DFT results

Within MACE-MPA-0 (machine-learned potential), C1 Ca2 O6 Si1 [R32] is found to have a shear modulus (VRH average) of 27.78 GPa, a VRH Young's modulus of 72.97 GPa, a highest Γ-point phonon frequency of the simulation cell of 1334 cm-1, a mixing energy relative to CaCO3 and CaSiO3 in the R-3c structure of 39.81 meV per atom, a VRH Poisson's ratio of 0.313 and an isotropic aggregate VP of 6.215 km/s.
Tungsten on the niobium site (site 3 of 3) in Mo1 Nb1 [Cmm2] (W doping level: 8.33%) was studied in r²SCAN, where its cell parameter a equals 3.206 angstrom, its lattice constant b equals 4.561 angstrom, its c equals 13.64 angstrom, its average distance from the impurity site to the 8 nearest atoms equals 2.772 angstrom and its lattice volume change on a per-atom basis equals -0.451 %.
Within PBEsol, the (11-20) Ga1 In4 P5 surface [R3m] (8.2-Å-thick slab) is found to have an ionization potential (IP) of 5.28 eV.
Within PBE, the (100) Ir1 O4 Pt1 surface [P-421m] (9.1-Å-thick slab) is found to have an average distance from each atom to its closest neighbor of 1.971 angstrom, a geometric slab thickness excluding atomic radii of 9.004 angstrom and a shortest nearest-neighbor distance of 1.926 angstrom.
Within r²SCAN, the (001) Al4 Ge1 O8 surface [C2/m] (7.6-Å-thick slab) (remark: doubtful: it includes the strain energy of another functional's geometry) is found to have an E_surf of 1.61 J/m².
Within PBEsol, Ag3 Cu1 I4 [P-43m] (remark: doubtful) is found to have a static dielectric constant of 7.5.
the (100) Ba1 Li2 Si1 surface [Pmmn] (4.7-Å-thick slab) was studied in PBE, where its E_surf equals 0.48 J/m².
A sheet of GeSb2Se2Te2 [R3m] (1 layer) was studied in HSE06 (remark: doubtful), where its ionization potential (IP) equals 6.24 eV.
N2 Sc1 Ti1 [P3m1] was studied in PET-OMAD-S (machine-learned potential), where its shear modulus (VRH average) equals 173.5 GPa, its VRH Young's modulus equals 416.8 GPa, its elastic constant C11 equals 454.4 GPa, its elastic constant C12 equals 107.9 GPa, its elastic constant C13 equals 130.5 GPa and its elastic constant C33 equals 443.5 GPa.
An isolated sheet of ε-GaTe [P-6m2] (layer count 1) was studied in PBEsol+D3 (remark: doubtful: it includes the strain energy of another functional's geometry), where its ΔHf equals -0.23 eV/atom.
The (001) surface of Cu [Fm-3m] (8.9 Å film) was studied in r2SCAN+rVV10, where its E_surf equals 2.05 J/m². In the lab, Cu (Fm-3m) shows a mean surface energy of 1.65 J/m² (solid-vapour).
Within HSE06@PBE, an isolated sheet of monoclinic InSe (3-layer-thick film) is found to have a calculated Eg of 1.95 eV. Measurements on InSe (rhombohedral gamma, R3m) find a band gap of 1.34 eV (few layers, 12 nm, photoluminescence).
TiPdSi2 [Pmc21] was studied in MS2, where its DOS within ~0.2 eV of EF equals 0.381 states/eV per atom.
the (010) orthorhombic Ag2SO4 surface (14.2-Å-thick slab) was studied in SCAN, where its CBM depth below vacuum equals 4.81 eV.
the (001) rutile VO2 surface (7.0-Å-thick slab) was studied in PBE+D2, where its DOS within ~0.2 eV of EF equals 0.453 states/eV per atom, its DOS spin polarization near EF equals 88.79 % and its largest local spin magnetic moment μ_spin equals 0.683 μB.
Within PBE, the (110) α-CuInSe2 surface (4.1-Å-thick slab) is found to have a CBM depth below vacuum of 3.94 eV. In the lab, CuInSe2 (chalcopyrite, I-42d) shows an electron affinity of 4.48 eV.
A sheet of WVS4 [Pmmn] (1 layer) was studied in optB88-vdW, where its cleaving energy equals 0.52 J/m².
Within revTPSS, the neutral phosphorus vacancy in pyrite-type PtP2 [Pa-3] (24-atom cell, Pt-rich growth conditions) (remark: doubtful: it includes the strain energy of another functional's geometry) is found to have an E_form of 2.72 eV.
Within PBEsol, Mn3 Sn1 [P63/mmc] is found to have a magnetization M of 1.24 μB per atom.
Within PBE+D3(BJ), the neutral tellurium vacancy (site 4 of 4) in Hf1 S1 Te1 [P3m1] (36-atom simulation cell, with respect to the elemental phases) is found to have an E_form of 2.63 eV.
Within r2SCAN0, ZrO2 [Pca21] is found to have a calculated Eg of 6.69 eV. When ZrO2 (phase not stated) is measured, the band gap is 5.8 eV (indirect).
Within r²SCAN, barium on the thorium site in beta-ThNi2P2 (Ba doping level: 25%) is found to have a cell parameter a of 4.125 angstrom, a c of 9.107 angstrom, an average distance from the impurity site to the 18 nearest atoms of 3.192 angstrom and a lattice volume change on a per-atom basis of 2.583 %.
An isolated sheet of Sb5 Sc3 Te12 was studied in PET-OMAD-S (machine-learned potential), where its ΔHf equals -0.51 eV/atom.
the (10-10) hexagonal InGaO3 surface [P63/mmc] (8.6-Å-thick slab) was studied in PBEsol, where its E_surf equals 1.00 J/m².